## orthorhombic CaTi$_2$O$_4$ [Cmcm], Fe incorporated on the Ca sublattice (Fe$_\text{Ca}$), site fraction 1/6
r2SCAN results
lattice parameter along the a axis: 3.078 Å
lattice parameter b: 9.693 Å
cell parameter along the c axis: 9.964 Å
average distance from the impurity site to the 6 nearest atoms: 2.279 Å
change in average atomic volume: -0.591 %

## orthorhombic TaWN$_2$ [Cmc2$_1$]
r2SCAN results
lattice parameter along the a axis: 5.746 Å
lattice parameter b: 5.795 Å
cell parameter along the c axis: 5.029 Å

## chalcopyrite CdSnP2 [I-42d], As substituting for Sn, 1 in 8
r2SCAN results
lattice parameter along the a axis: 5.931 Å
cell parameter along the c axis: 11.53 Å
average distance from the impurity site to the 4 nearest atoms: 2.433 Å
change in average atomic volume: -0.668 %

## triclinic Hf$_5$Ta$_2$C$_7$ [P$\bar{1}$]
r2SCAN results
lattice parameter along the a axis: 3.236 Å
lattice parameter b: 5.618 Å
cell parameter along the c axis: 9.726 Å

## rock-salt GaN [Fm-3m], Ge substituting for Ga, 1 in 27
r2SCAN results
lattice parameter along the a axis: 4.227 Å
average distance from the impurity site to the 6 nearest atoms: 2.058 Å
change in average atomic volume: 0.692 %

## Ti6PtGe2 [P-62m]
r2SCAN results
lattice parameter along the a axis: 7.197 Å
cell parameter along the c axis: 3.292 Å
density ρ: 7.056 g/cc
average distance from each atom to its closest neighbor: 2.631 Å
minimum nearest-neighbour distance: 2.536 Å

## orthorhombic In$_4$N$_3$As [Pmm2], Ge incorporated on the In sublattice (Ge$_\text{In}$) (next to 2 N), site fraction 1/16
r2SCAN results
lattice parameter along the a axis: 3.713 Å
lattice parameter b: 7.438 Å
cell parameter along the c axis: 5.207 Å
average distance from the impurity site to the 2 nearest atoms: 1.968 Å
change in average atomic volume: -1.055 %

## hexagonal WSi2 [P6222], As substituting for Si, 5.56% As
r2SCAN results
lattice parameter along the a axis: 4.594 Å
cell parameter along the c axis: 6.648 Å
average distance from the impurity site to the 10 nearest atoms: 2.660 Å
change in average atomic volume: 1.196 %

## trigonal Zn$_2$Al$_3$ [P$\bar{3}$m1]
r2SCAN results
lattice parameter along the a axis: 2.794 Å
cell parameter along the c axis: 11.43 Å

## L12 Ni$_3$Ge, Ga incorporated on the Ge sublattice (Ga$_\text{Ge}$), with 12.5% gallium
r2SCAN results
lattice parameter along the a axis: 3.535 Å
average distance from the impurity site to the 12 nearest atoms: 2.505 Å
change in average atomic volume: 0.028 %

## rhombohedral In$_2$Ga$_6$P$_7$As [R3m], Sn incorporated on the Ga sublattice (Sn$_\text{Ga}$) (site 5 of 6), site fraction 1/18
r2SCAN results
lattice parameter along the a axis: 3.982 Å
cell parameter along the c axis: 77.62 Å
average distance from the impurity site to the 4 nearest atoms: 2.567 Å
change in average atomic volume: 1.423 %

## SrMgGaGe2 [I-4m2]
r2SCAN results
lattice parameter along the a axis: 4.326 Å
cell parameter along the c axis: 11.96 Å

## Sr2GeTe4 [Ama2]
r2SCAN results
lattice parameter along the a axis: 11.20 Å
lattice parameter b: 11.39 Å
cell parameter along the c axis: 7.989 Å

## rhombohedral Sn$_3$Ge$_4$ [R$\bar{3}$m], Ga incorporated on the Ge sublattice (Ga$_\text{Ge}$) (site 2 of 4), site fraction 1/24
r2SCAN results
lattice parameter along the a axis: 4.287 Å
cell parameter along the c axis: 73.77 Å
average distance from the impurity site to the 4 nearest atoms: 2.614 Å
change in average atomic volume: -0.057 %

## PbFCl-type CaHCl
r2SCAN results
lattice parameter along the a axis: 3.807 Å
cell parameter along the c axis: 6.912 Å
observed: a = 3.851, c = 6.861 Å (diffraction)

## orthorhombic Y$_2$Co$_2$Ga [Cmmm]
PBEsol results
lattice parameter along the a axis: 3.704 Å
lattice parameter b: 12.83 Å
cell parameter along the c axis: 3.850 Å
density ρ: 6.631 g/cc
average distance from each atom to its closest neighbor: 2.537 Å
minimum nearest-neighbour distance: 2.249 Å

## monoclinic GdP$_5$ [P2$_1$/m]
PBEsol results
lattice parameter along the a axis: 4.836 Å
lattice parameter b: 9.407 Å
cell parameter along the c axis: 5.331 Å
observed: a = 4.928, b = 9.446, c = 5.37 Å (diffraction structure determination, on the paper's own axes)

## rhombohedral Ti$_2$InS [R3m]
r2SCAN results
lattice parameter along the a axis: 3.363 Å
cell parameter along the c axis: 21.66 Å

## monoclinic HgZn$_7$Se$_8$ [Pm], Sb incorporated on the Se sublattice (Sb$_\text{Se}$) (site 3 of 8), site fraction 1/16
r2SCAN results
lattice parameter along the a axis: 6.993 Å
lattice parameter b: 4.062 Å
cell parameter along the c axis: 13.61 Å
average distance from the impurity site to the 4 nearest atoms: 2.591 Å
change in average atomic volume: 1.255 %

## YCuS2 [Pnma], Se substituting for S (4-fold site), 1 in 16
r2SCAN results
lattice parameter along the a axis: 13.51 Å
lattice parameter b: 3.951 Å
cell parameter along the c axis: 6.254 Å
average distance from the dopant site to its nearest neighbor: 2.418 Å
change in average atomic volume: 0.789 %

## LaYCo2 [Amm2]
r2SCAN results
lattice parameter along the a axis: 3.903 Å
lattice parameter b: 4.137 Å
cell parameter along the c axis: 10.58 Å
density ρ: 6.720 g/cc
average distance from each atom to its closest neighbor: 2.583 Å
minimum nearest-neighbour distance: 2.243 Å

## rhombohedral LiIrPb$_2$O$_6$ [R3]
r2SCAN results
lattice parameter along the a axis: 5.587 Å
cell parameter along the c axis: 13.94 Å

## monoclinic Cd$_6$ZnSe$_3$Te$_4$ [Cm]
r2SCAN results
lattice parameter along the a axis: 14.81 Å
lattice parameter b: 4.466 Å
cell parameter along the c axis: 13.36 Å
conventional-cell β: 95.69 degrees

## Cu2C2N2TeS [Pm]
HSE06 results
lattice parameter along the a axis: 6.098 Å
lattice parameter b: 4.169 Å
cell parameter along the c axis: 7.155 Å
density ρ: 3.350 g/cc
average distance from each atom to its closest neighbor: 1.525 Å
average nearest-neighbor distance for tellurium atoms: 2.035 Å

## tetragonal RhCu$_2$Al$_3$ [P4/mmm], Pb incorporated on the Al sublattice (Pb$_\text{Al}$) (next to 6 Al, 4 Cu and 4 Rh), site fraction 1/12
r2SCAN results
lattice parameter along the a axis: 3.061 Å
cell parameter along the c axis: 8.729 Å
average distance from the impurity site to the 14 nearest atoms: 2.889 Å
change in average atomic volume: 4.407 %

## PrNi4Cd [F-43m], In substituting for Cd, 1 in 4
PBEsol results
lattice parameter along the a axis: 6.963 Å
average distance from the impurity site to the 16 nearest atoms: 2.919 Å
change in average atomic volume: 0.344 %

## trigonal TiMo$_2$RuN$_4$ [P$\bar{3}$m1]
r2SCAN results
lattice parameter along the a axis: 2.864 Å
cell parameter along the c axis: 11.11 Å
density ρ: 8.353 g/cc
average distance from each atom to its closest neighbor: 2.142 Å
minimum nearest-neighbour distance: 2.116 Å

## trigonal Mg$_3$Y$_3$PtSi$_2$ [P31m], Zn incorporated on the Si sublattice (Zn$_\text{Si}$), site fraction 1/12
r2SCAN results
lattice parameter along the a axis: 7.237 Å
cell parameter along the c axis: 4.250 Å
average distance from the impurity site to the 9 nearest atoms: 2.986 Å
change in average atomic volume: 0.220 %

## rhombohedral LiSnAs [R$\bar{3}$m], Ge incorporated on the As sublattice (Ge$_\text{As}$), with 12.5% germanium
r2SCAN results
lattice parameter along the a axis: 4.190 Å
cell parameter along the c axis: 26.12 Å
average distance from the impurity site to the 7 nearest atoms: 2.670 Å
change in average atomic volume: -0.757 %

## tetragonal LaScPd$_6$ [P4/mmm], Au incorporated on the Pd sublattice (Au$_\text{Pd}$) (next to 8 Pd and 4 Sc), site fraction 1/24
r2SCAN results
lattice parameter along the a axis: 4.113 Å
cell parameter along the c axis: 8.121 Å
average distance from the impurity site to the 12 nearest atoms: 2.857 Å
change in average atomic volume: 0.360 %

## rhombohedral YCu$_3$Se$_3$ [R$\bar{3}$]
r2SCAN results
lattice parameter along the a axis: 6.949 Å
cell parameter along the c axis: 19.82 Å

## wurtzite-derived ZnSiN$_2$, Sb incorporated on the N sublattice (Sb$_\text{N}$) (site 2 of 2), site fraction 1/16
HSE06 results
lattice parameter along the a axis: 5.421 Å
lattice parameter b: 6.410 Å
cell parameter along the c axis: 5.108 Å
average distance from the impurity site to the 2 nearest atoms: 2.338 Å
change in average atomic volume: 7.722 %